| Formula | Space group | Case | Functional | Volume [Å³ per atom] | expt. |
|---|---|---|---|---|---|
| LuAgS$_{2}$ | I4$_{1}$md, no. 109 | - | r²SCAN | 21.0 | - |
| bcc aluminium | - | external pressure of 2.5 GPa | PBEsol | 16.1 | Al (Fm-3m) at ambient pressure: volume = 16.41 Å³/atom (diffraction) |